r²SCAN+rVV10 gives Cu2MgSnTe4 (#111) (for T = 300 K) (remark: metallic, and in good metals electrons carry most of the heat; the lattice part leaves out scattering by electrons, so may be too high) a lattice thermal conductivity of 7.0 W/(m K), an isotopically pure lattice thermal conductivity of 7.1 W/(m K), a lattice thermal conductivity in 100 nm grains of 3.4 W/(m K), a lattice thermal diffusivity of 5.2 mm²/s, an isochoric heat capacity of 1.35 MJ/(m³ K) and a heat capacity weighted anharmonic linewidth percent of frequency of 1.4.
r²SCAN+rVV10 gives Th3P4-type Th3Sb4 (for T = 600 K) a lattice thermal conductivity of 1.6 W/(m K), an isotopically pure lattice thermal conductivity of 1.6 W/(m K), a lattice thermal conductivity in 100 nm grains of 1.3 W/(m K), a lattice thermal diffusivity of 1.2 mm²/s, an isochoric heat capacity of 1.38 MJ/(m³ K) and a heat capacity weighted anharmonic linewidth percent of frequency of 1.4.
DFT-r2SCAN predicts that SbBO4 (#141) (for T = 300 K) has a lattice thermal conductivity of 24 W/(m K), an isotopically pure lattice thermal conductivity of 24 W/(m K), a lattice thermal conductivity in 100 nm grains of 13 W/(m K), a lattice thermal diffusivity of 8.6 mm²/s, an isochoric heat capacity of 2.79 MJ/(m³ K) and a heat capacity weighted anharmonic linewidth percent of frequency of 0.98.
DFT-r2SCAN predicts that Be2PN3 (#36) (for T = 300 K) has a lattice thermal conductivity (a) of 96 W/(m K), a lattice thermal conductivity (b) of 110 W/(m K) and a lattice thermal conductivity (c) of 140 W/(m K).
DFT-r2SCAN gives NdY3S6 (P21/m) (at 300 K) a lattice thermal conductivity (a) of 2.4 W/(m K), a lattice thermal conductivity (b) of 4.6 W/(m K) and a lattice thermal conductivity (c) of 3.1 W/(m K).
r²SCAN+rVV10 gives 3R-molybdenum(IV) selenide (for T = 300 K) a lattice thermal conductivity (a) of 50 W/(m K), a lattice thermal conductivity (b) of 50 W/(m K) and a lattice thermal conductivity (c) of 2.5 W/(m K). In the lab, MoSe2 (P63/mmc) shows a thermal conductivity of 35 W/(m K) (in the basal plane, 295 K, time-domain thermoreflectance) and a thermal conductivity of 2.5 W/(m K) (along c, 295 K, time-domain thermoreflectance).
DFT-r2SCAN predicts that PtGaCrO6 (#102) (for T = 600 K) (remark: metallic, and in good metals electrons carry most of the heat; the lattice part leaves out scattering by electrons, so may be too high) has a lattice thermal conductivity of 9.3 W/(m K), an isotopically pure lattice thermal conductivity of 9.4 W/(m K), a lattice thermal conductivity in 100 nm grains of 6.4 W/(m K), a lattice thermal diffusivity of 2.5 mm²/s, an isochoric heat capacity of 3.76 MJ/(m³ K) and a heat capacity weighted anharmonic linewidth percent of frequency of 2.3.
r²SCAN+rVV10 predicts that Sr2NI (R-3m) (at 300 K) has a lattice thermal conductivity (a) of 3.8 W/(m K), a lattice thermal conductivity (b) of 3.8 W/(m K) and a lattice thermal conductivity (c) of 2.6 W/(m K).